Computed values

HSE12 run on InAg5Au4 (C2/m, no. 12) finished: calculated band gap = 0.0 eV
PET-MAD-S 1.6 (machine-learned potential) run on BaMgCu2 (P63/mmc) finished: shear modulus (Hill average) = 13.91 GPa, Young's modulus (Hill average) = 37.44 GPa, elastic constant C11 = 72.58 GPa, elastic constant C12 = 42.02 GPa, elastic constant C13 = 20.73 GPa, elastic constant C33 = 59.73 GPa
r2SCAN+SOC run on In3ZrHf2 (Cmmm, no. 65) finished: density of states within about 0.2 eV of the Fermi level = 0.565 states/eV per atom
GGA-PBEsol run on BiSO3F (P2_1/m, no. 11) finished: lowest optical phonon at the zone centre (negative if imaginary) = 32.46 cm⁻¹
DD-r2SCANH run on Sn2CaO3 (Pnma, no. 62), point defect N_O (site 2 of 2), 8.33% N-doped (remark: doubtful) finished: calculated widest gap near the Fermi level = 1.344 eV
GGA-PBEsol run on Ti2Cd2TlCs3O8 (P-4, no. 81) (remark: doubtful) finished: hole mass (harmonic mean over directions) = 1.890 m_e
HSE06 run on fluorite-type platinum dialuminide, point defect Mg_Pt, substitution level 1/8 (remark: doubtful: it includes the strain energy of another functional's geometry) finished: substitution energy = 4.2 eV
LDA run on Al5In2As7 (R3m, no. 160), point defect Pb_In (site 1 of 2), substitution level 1/6 (remark: doubtful: it includes the strain energy of another functional's geometry) finished: substitution energy = 1.4 eV
GGA-PBEsol run on SnHf4AsN2 (P-6m2, no. 187) (remark: doubtful) finished: density of states within about 0.4 eV of the Fermi level = 0.373 states/eV per atom
r2SCAN+rVV10 run on Ag2Al (P-62m) finished: density of states within about 0.4 eV of the Fermi level = 0.250 states/eV per atom
r2SCAN-L run on TaRh3 (R-3m), (0001) surface, 17.7 Å film finished: density of states within about 0.2 eV of the Fermi level = 0.820 states/eV per atom
PET-OMat-S (machine-learned potential) run on InCuAu (I4mm, no. 107) finished: elastic constant C44 = 32.88 GPa, Poisson's ratio (Hill average) = 0.413
r2SCAN+SOC run on In2CuAu8 (Immm, no. 71), point defect Cu_i×, simulation box of 33 atoms finished: density of states within about 0.4 eV of the Fermi level = 0.312 states/eV per atom
r²SCAN run on AuMg3N (Pm-3m, no. 221), point defect V_Au×, simulation box of 40 atoms finished: mean outward shift of the defect site's first shell of neighbours = 0.089 Å, largest shift of a host atom = 0.089 Å
HSE06 run on pentatitanium trisilicide (P6_3/mcm, no. 193), point defect Zn_Si, substitution level 1/18 finished: density of states within about 0.4 eV of the Fermi level = 0.419 states/eV per atom
r²SCAN run on NbHf4TiC6 (P3m1, no. 156), point defect V_C× (site 4 of 6), simulation box of 48 atoms finished: mean outward shift of the defect site's first shell of neighbours = 0.066 Å, largest shift of a host atom = 0.085 Å
GFN1-xTB (tight binding) run on NbMoS2Se2 (Pm) (remark: doubtful: it relaxed to a cell whose proportions differ from the given one's by over 8%) finished: density of states within about 0.4 eV of the Fermi level = 0.530 states/eV per atom
r2SCAN+D3(BJ) run on ordered Sc0.25In0.5Ga0.25N (C2/m, no. 12) finished: calculated widest gap near the Fermi level = 1.428 eV, calculated gap between filled and empty levels = 1.428 eV
optB88-vdW run on stannite-type copper zinc germanium sulfide, point defect Cr_Cu, substitution level 1/10 finished: net spin moment of the cell = 4.947 μB, largest spin moment on one atom = 4.098 μB
r2SCAN-L run on titanium(III) oxide (Immm, no. 71), point defect Zr_Ti, 12.5% Zr-doped finished: density of states within about 0.4 eV of the Fermi level = 0.509 states/eV per atom
r²SCAN run on In5Ga2Te5Se2 (P1), neutral In vacancy (site 2 of 5), 42-atom cell, from the pure elements (remark: doubtful) finished: formation energy = 0.1 eV
HSE06 run on strontium monofluorophosphate (P2_1/c, no. 14) finished: lattice constant a = 6.776 Å, lattice constant b = 7.125 Å, lattice constant c = 8.760 Å, density = 3.684 g/cm³, mean distance to the nearest neighbour = 1.694 Å, β of the conventional cell = 127.7 ° [measured: a = 6.717, b = 7.118, c = 8.67 Å (293 K, powder X-ray diffraction, on the paper's own axes)]
GGA-PBEsol run on CoZrSi (P4/nmm, no. 129) finished: elastic constant C33 = 291.8 GPa, elastic constant C44 = 103.0 GPa, Poisson's ratio (Hill average) = 0.258, longitudinal speed of sound in a polycrystal = 6.803 km/s, transverse speed of sound in a polycrystal = 3.886 km/s, elastic Debye temperature = 525.7 K
r2SCAN+rVV10+SOC run on ordered Ta0.75Nb1.25C (P3m1, no. 156), point defect Hf_Ta (site 1 of 3), substitution level 1/12 finished: density of states within about 0.4 eV of the Fermi level = 0.340 states/eV per atom
GGA-PBEsol run on Au2CaSi2 (I4/mmm, no. 139), (100) surface, 8.6 Å slab finished: density of states within about 0.2 eV of the Fermi level = 0.332 states/eV per atom
GGA-PBEsol run on Zn2HgTe3 (P3m1, no. 156), (11-20) surface, 8.8 Å slab finished: electron affinity = 3.8 eV
LDA run on wurtzite gallium arsenide (P6_3mc, no. 186), point defect Ni_Ga, substitution level 1/18 (remark: doubtful: the moment doesn't fit the electron count, so bands are partly filled on this k-mesh) finished: calculated gap between filled and empty levels = 0.000 eV
LDA run on V2W (P-3m1), (10-10) surface, 14.7 Å film finished: work function = 4.1 eV
HSE06 run on Mo3KTe3 (P6_3/m, no. 176) finished: shear modulus (Hill average) = 16.78 GPa, Young's modulus (Hill average) = 41.98 GPa, elastic constant C11 = 29.84 GPa, elastic constant C12 = 13.25 GPa, elastic constant C13 = 11.12 GPa, elastic constant C33 = 186.2 GPa
r2SCAN+rVV10 run on Al6Ni4CoRh (Pmm2, no. 25), point defect Au_Ni (site 4 of 4), substitution level 1/8 finished: density of states within about 0.4 eV of the Fermi level = 0.400 states/eV per atom, spin polarisation near the Fermi level = -10.88 %, net spin moment of the cell = 3.029 μB, largest spin moment on one atom = 1.178 μB
r²SCAN run on Sc8AsPBi6 (Immm) finished: density of states within about 0.4 eV of the Fermi level = 0.213 states/eV per atom, energy of mixing from Sc4AsBi3 and Sc4PBi3 in the Cmmm structure = 0.497 meV/atom
r²SCAN run on ordered In0.875Al0.125As0.625Sb0.375 (Pm, no. 6), point defect V_In× (site 7 of 7), simulation box of 32 atoms (remark: doubtful) finished: net spin moment of the cell = 0.499 μB, largest spin moment on one atom = 0.059 μB